Calculated properties

PdNi₃C in Pm3̄m, cubic was studied in HSE06 (remark: without LO-TO splitting), where its top zone-centre optical mode equals 333 cm⁻¹.
Within PET-MAD-S 1.6 (machine-learned potential), Mg2Cd2HgTe5 in R3m (at 3 GPa) (remark: without LO-TO splitting) is found to have a top zone-centre optical mode of 304 cm⁻¹.
Within PET-MAD-S 1.6 (machine-learned potential), NbTa₂AsP₂ in Amm2, orthorhombic (remark: without LO-TO splitting) is found to have a top zone-centre optical mode of 375 cm⁻¹.
Experimentally, unstrained MgO (rocksalt, Fm-3m) has a highest zone-centre phonon of 396 cm⁻¹ (single crystal, 300 K, infrared spectroscopic ellipsometry). Within r²SCAN, MgO in P63mc (on the lattice of ZnO) (remark: without LO-TO splitting) is found to have a top zone-centre optical mode of 712 cm⁻¹.
Within HSE06, PtAg5 in Cmmm (remark: without LO-TO splitting) is found to have a top zone-centre optical mode of 166 cm⁻¹.
Within PBEsol, Be₅MgS₂Te₄ in P3m1, trigonal (+3% strain along the [0001] axis, no transverse cell relaxation) (remark: without LO-TO splitting) is found to have a top zone-centre optical mode of 576 cm⁻¹.
AlGaB₃N₅ in R3m, rhombohedral (under 10 GPa pressure) was studied in PBEsol (remark: without LO-TO splitting), where its top zone-centre optical mode equals 1252 cm⁻¹.
Zn₂NiCo in P4/mmm, tetragonal was studied in PBEsol (remark: without LO-TO splitting), where its top zone-centre optical mode equals 274 cm⁻¹.